First-principles data

Co4Fe7Pd3 [P4/mmm] / DFT-PBE / formation energy -0.04 eV/atom
ordered Cd0.5Zn0.5Br2, sheet / HSEsol / computed band gap 4.64 eV
N4Si2Zr [Pm] / DFT-PBE / shortest distance from Zr to its first shell of neighbours 1.956 Å / longest distance from Zr to its first shell of neighbours 2.120 Å
BaCl2 [Pnma], (001) plane strained biaxially by -3.6%, remaining dimensions unchanged / DFT-PBEsol (remark: without LO-TO splitting) / highest zone-center phonon 224 cm-1
Ti2CS [P63/mmc] / DFT-PBEsol / volume 12.1 Å³/atom [observed: volume = 12.49 Å³/atom (diffraction)]
Ca2NbO6Ti [P4/mmm] / WC (remark: doubtful: it includes the strain energy of another functional's geometry) / formation energy -3.01 eV/atom
Y3Sc2AlN6 [P3m1], -1.2% uniaxial strain along [11-20] / DFT-PBE / lattice constant a 3.303 Å / lattice constant c 16.06 Å / density 5.161 g/cm³ / mean distance to the nearest neighbour 2.291 Å / shortest distance from Sc to its first shell of neighbours 2.286 Å / longest distance from Sc to its first shell of neighbours 2.318 Å
Zr3Nb2Cr3N8 [Pm] / DFT-r2SCAN / density of states within about 0.4 eV of the Fermi level 0.258 states/eV per atom / spin polarisation near the Fermi level -18.63 % / largest spin moment on one atom 2.241 μB
Mo3Pd [Pm-3m], lattice fixed to that of Mo3Ni / DFT-PBEsol (remark: doubtful) / mean Fermi velocity 6.003 10⁵ m/s
W4MoN5 [Amm2] / DFT-PBE / volume 10.3 Å³/atom
ordered W0.5Mo0.5S3 [P4/mmm] / DFT-PBEsol / volume 24.9 Å³/atom
GaS, sheet, in-plane strain: +1.2%, biaxial / PET-OMat-S (machine-learned potential) / energy relative to the unstrained cell 2.512 meV/atom / mean in-plane stress, positive in tension 1.142 N/m
CoHfMn [Imma] / DFT (LDA) (remark: not the ground state) / magnetic moment 0.18 μB/atom
CoNiRuSi6 [P3m1], +1.5% isotropic strain within the (0001) plane / MACE-MPA-0 (machine-learned potential) / volume 14.0 Å³/atom
SnTe4Zr [I-4] / DFT-PBEsol / formation energy -0.22 eV/atom
O8SiSn2Ti [Cmm2] / PBE0 / computed band gap 4.45 eV
Ba2O6SnTi [Fm-3m], -2% isotropic strain within the (001) plane / PET-OMat-S+D3(BJ) (machine-learned potential) / volume 13.3 Å³/atom
LiInNCl [R3m] / PBE+D3(BJ) / formation energy -0.72 eV/atom
WC-type MoN [P-6m2], uniaxial strain ∥ [1-100]: +2% / DFT-r2SCAN / volume 10.2 Å³/atom [observed: unstrained MoN (P63mc): volume = 10.01 Å³/atom (diffraction)]
L11 CuNi / PET-OMat-S (machine-learned potential) / volume 11.2 Å³/atom
BaPb3S2Se2 [R-3m] / WC (remark: doubtful) / hole mass (harmonic mean over directions) 0.324 m_e
RuIrNi [P3m1] / PET-OMat-S (machine-learned potential) (remark: without LO-TO splitting) / highest zone-center phonon 245 cm-1
In2Al2PBi3 [Pmm2] / PET-MAD-S 1.6 (machine-learned potential) / volume 31.7 Å³/atom
NbO4V [Cmmm] / DFT-PBEsol / density of states within about 0.2 eV of the Fermi level 0.564 states/eV per atom / spin polarisation near the Fermi level 82.63 % / largest spin moment on one atom 1.482 μB